Calculated properties

- Pd₂BiLiO₄ (P4/nmm, tetragonal): hybrid DFT (HSE06) mean atomic volume 13 Å³ per atom; vs experiment: volume = 13.00 Å³/atom (diffraction)
- TlHg₆Cs₃ (R3̄m, rhombohedral): DFT (r2SCAN) mean atomic volume 41 Å³ per atom